[EAM (force field)] TiMoAl6 (space group P4/mmm), +2% uniaxial strain along [001] (remark: doubtful: it relaxed to a cell whose proportions differ from the given one's by over 8%): average volume per atom = 17.1 Å3/atom
[DFT-PBE] TiNbSi4 (space group F222, #22): average volume per atom = 14.5 Å3/atom
[DFT (LDA)] Ge3Si (space group Cm): average volume per atom = 21.2 Å3/atom
[DFT-r2SCAN] Li2TaNbO6 (space group P4/mmm): average volume per atom = 12.2 Å3/atom
[DFT-PBE] rock salt tin(II) telluride: average volume per atom = 32.9 Å3/atom; vs experiment: volume 31.45 Å³/atom (diffraction)
[GFN1-xTB (tight binding)] Ga3P2As (space group P3m1): average volume per atom = 23.0 Å3/atom
[SevenNet-0 (machine-learned potential)] Ba2ScNbO6 (space group P4/mmm), +1% uniaxial strain along [110]: average volume per atom = 14.6 Å3/atom
[DFT-PBEsol] TiSn3S8 (space group R-3m, #166), [11-20] axis strained uniaxially by +2%: average volume per atom = 22.4 Å3/atom
[DFT-PBE] Mg2PBr (space group R3m), -3% biaxial strain in the (11-20) plane: average volume per atom = 27.3 Å3/atom
[DFT-r2SCAN] SiSn (space group R3m): average volume per atom = 27.2 Å3/atom
[DFT-PBE] cubic perovskite strontium ferrate(IV): average volume per atom = 11.4 Å3/atom
[DFT-r2SCAN] K4SbTaO6 (space group P3, #143), [0001] axis strained uniaxially by -3%: average volume per atom = 16.7 Å3/atom
[EAM (force field)] L12 Pd3Au (space group Pm-3m), +2% biaxial strain in the (110) plane: average volume per atom = 15.6 Å3/atom
[PW91] Na3SI (space group Pm-3m, #221), relaxed from the R32 structure: average volume per atom = 30.4 Å3/atom
[DFT-PBEsol] CsKGe2Cl6 (space group P4/mmm, #123): average volume per atom = 27.9 Å3/atom
[PBE+U] K2Ni2O3F2 (space group C2/m, #12): average volume per atom = 17.2 Å3/atom
[GFN1-xTB (tight binding)] tungsten triselenide (WSe3) (space group P4/mbm, #127), biaxially strained by +0.75% in the (001) plane (remark: doubtful: it relaxed to a cell whose proportions differ from the given one's by over 8%): average volume per atom = 33.3 Å3/atom
[MACE-MPA-0+D3(BJ) (machine-learned potential)] ordered MnSe0.5Te0.5 (space group C222, #21), [001] axis strained uniaxially by +1% (remark: doubtful): average volume per atom = 28.2 Å3/atom
[rev-vdW-DF2] Ta5MoN6 (space group Pmm2): average volume per atom = 10.6 Å3/atom
[DFT-r2SCAN] Ag2Cu3NiIn2 (space group R3m, #160), P = 3 GPa: average volume per atom = 14.8 Å3/atom
[vdW-DF-cx] ordered Hf0.5Ti0.5N (space group C2/m, #12): average volume per atom = 10.6 Å3/atom
[DFT-PBE] ordered Sc0.5In0.5N (space group P-3m1, #164): average volume per atom = 12.2 Å3/atom
[DFT-PBE] CoNiCu (space group P3m1, #156), [11-20] axis strained uniaxially by -0.8%: average volume per atom = 11.2 Å3/atom
[DFT-PBE] Cs4SnS4 (space group P-43m, #215), [110] axis strained uniaxially by +0.75%: average volume per atom = 40.3 Å3/atom
[DFT-r2SCAN] Zr2AsN2 (space group I4/mmm, #139), P = 2 GPa: average volume per atom = 16.2 Å3/atom
[SevenNet-0 (machine-learned potential)] cubic perovskite BTO, 4 GPa, relaxed from I4/mcm: average volume per atom = 12.8 Å3/atom; vs experiment: BaTiO3 (Pm-3m) at ambient pressure: volume 13.61 Å³/atom (diffraction)
[MACE-MPA-0 (machine-learned potential)] BaAl2ZrO6 (space group R32), at 6 GPa: average volume per atom = 10.9 Å3/atom
[SevenNet-l3i5 (machine-learned potential)] MgGa2S2Se2 (space group C2, #5): average volume per atom = 24.6 Å3/atom
[DFT-PBEsol] NaLiGa2Se4 (space group C2221, #20): average volume per atom = 25.5 Å3/atom
[MACE-MPA-0 (machine-learned potential)] Sn6S5Se (space group P-3m1, #164): average volume per atom = 25.6 Å3/atom
[DFT-r2SCAN] Ti2PtPdSi2 (space group Pmn21, #31): average volume per atom = 14.7 Å3/atom
[DFT-PBEsol] CoNi3B2 (space group Fmm2, #42): average volume per atom = 8.4 Å3/atom